* W2Ni5Pt (space group C2, no. 5), middle pair: GGA-PBEsol DOS within ~0.4 eV of E_F 0.554 states/eV per atom, pair association energy (negative favors association) -0.349 eV
* rock-salt TiN (space group Fm-3m): AM05 DOS within ~0.4 eV of E_F 0.401 states/eV per atom
* MgScZn3 (space group Cmcm, no. 63): LDA (remark: doubtful: it includes the strain energy of another functional's geometry) formation energy per atom -0.3 eV per atom
* (11-20) Ti3AgTe6 surface (space group R-3, no. 148), 6.6 Å film: GGA-PBEsol E_vac − E_F 4.8 eV
* Ga4P3Sb (space group P3m1), neutral P vacancy (site 3 of 3), 32-atom cell: HSE (remark: doubtful) total magnetization of the cell 0.500 μ_B, maximum site-projected spin moment 0.095 μ_B
* VCr2Mn3 (space group P4/mmm, no. 123), Mo on the Cr site (Mo(Cr)), 1 in 8: r²SCAN substitution energy E_sub 0.1 eV
* Ti4SnC2P (space group P-6m2, no. 187), W on the Ti site (W(Ti)) (site 2 of 2), 1 in 16: HISS DOS within ~0.4 eV of E_F 0.254 states/eV per atom
* IrRh2Pt (space group P4/mmm), (110) surface, 7.6 Å film: HSE DOS within ~0.2 eV of E_F 1.035 states/eV per atom
* SnGe7 (space group R3): TASK DOS within ~0.4 eV of E_F 0.171 states/eV per atom
* SrTe2 (space group I4/mcm), (100) surface, 6.9 Å film: PET-MAD-S 1.6 (machine-learned potential) specific surface energy 0.4 J m⁻²
* BaSrIn4P4 (space group P2/m, no. 10): PET-MAD-S 1.6 (machine-learned potential) B_0 53 GPa
* LaY3O6 (space group R3, no. 146), neutral Y monovacancy (V(Y)) (site 1 of 3), 30-atom cell: GGA-PBEsol total magnetization of the cell 3 μ_B, maximum site-projected spin moment 0.487 μ_B
* SrMgPd2Ga (space group I-4m2, no. 119), Zn on the Ga site (Zn(Ga)), 1 in 5: HSE DOS within ~0.4 eV of E_F 0.379 states/eV per atom
* Ti3TaMo8 (space group Immm), Fe substituting for Mo (next to 4 Mo, 1 Ta and 3 Ti), 1 in 24: GGA-PBEsol DOS within ~0.4 eV of E_F 0.697 states/eV per atom
* MgTiNi4 (space group F-43m), neutral Ni-on-Ti antisite, 24-atom cell: HSE DOS within ~0.4 eV of E_F 0.622 states/eV per atom
* Sc2TaCo3 (space group P4/mmm, no. 123): r²SCAN computed band gap E_g 0.0 eV
* Mg4YPt2 (space group P42/mnm, no. 136), Ag on the Mg site (Ag(Mg)), 1 in 32: HSE substitution energy E_sub 0.3 eV
* Sr3SiO5 (strontium oxyorthosilicate) (space group I4/mcm, no. 140), La on the Sr site (La(Sr)) (10-fold site), 1 in 12: r²SCAN substitution energy E_sub 1.7 eV
* HfZrO (space group P21/c), V substituting for Zr, 1 in 8: r²SCAN DOS within ~0.4 eV of E_F 0.377 states/eV per atom
* La3FeAu (space group C2/m), (010) surface, 7.7 Å film: r²SCAN E_vac − E_F 2.6 eV
* (10-10) Fe2Co2PtNi surface (space group P-3m1, no. 164), 10.5 Å film: HSE net magnetic moment μ 1.9 μ_B/atom
* YVO4 (yttrium vanadate) (space group I41/amd, no. 141), Ir on the Y site (Ir(Y)), 1 in 6: GGA-PBEsol lattice parameter a 7.081 Å, c 6.191 Å, relative change in mean atomic volume -1.650 %
* TaWS2Se2, As on the Se site (As(Se)) (next to 1 Ta and 2 W) in a sheet, 1 in 12: rMS-RPBEl DOS within ~0.4 eV of E_F 0.443 states/eV per atom
* Ca3Zn2Ge4 (space group C2/m, no. 12): r2SCAN+D3(BJ) DOS within ~0.2 eV of E_F 0.179 states/eV per atom
* PdAu3Cu2Sn8 (space group Pm, no. 6): r2SCAN+D3(BJ)-ATM (remark: doubtful: it includes the strain energy of another functional's geometry) formation energy per atom -0.1 eV per atom
* PbO (plumbous oxide) (space group I4/m, no. 87), Cu on the Pb site (Cu(Pb)), 1 in 12: r2SCAN+rVV10 lattice parameter a 10.08 Å, c 3.437 Å, ⟨d⟩ from the doped site to its 3 NNs 1.862 Å, relative change in mean atomic volume -2.774 %
* (10-10) Pd6SnSb2 surface (space group P-62m, no. 189), 19.3 Å film: r²SCAN mean distance to the closest neighbouring atom 2.681 Å, slab thickness between the outermost nuclei 17.31 Å, shortest interatomic distance 2.594 Å
* alpha-cristobalite germanium oxide, Sb on the Ge site (Sb(Ge)), 1 in 8: GW (G₀W₀@r2SCAN) computed electronic gap between occupied and empty levels 2.690 eV
* CaScTiPt2 (space group I-4m2), (100) surface, 8.7 Å film: HSE (remark: doubtful: it includes the strain energy of another functional's geometry) specific surface energy 1.4 J m⁻²
* CuSiO3 (copper(II) metasilicate) (space group Pmma, no. 51), Sc on the Cu site (Sc(Cu)), 12.5% Sc: HSE06+D3(BJ) (remark: not the ground state; doubtful) computed largest spacing between adjacent energy levels near the Fermi level 3.034 eV; vs experiment: undoped CuSiO3 (dehydrated dioptase, R-3): band gap = 3.52 eV (powder, 300 K, UV-VIS reflectance)
* MgNi2Si2 (space group I4/mmm), (100) surface, 7.6 Å film: r²SCAN mean distance to the closest neighbouring atom 2.339 Å, slab thickness between the outermost nuclei 6.133 Å, shortest interatomic distance 2.220 Å
* (1 0 0) Cd2Zn3SSe4 surface (space group C2, no. 5), 18.2 Å film: PET-OMAD-S (machine-learned potential) specific surface energy 0.7 J m⁻²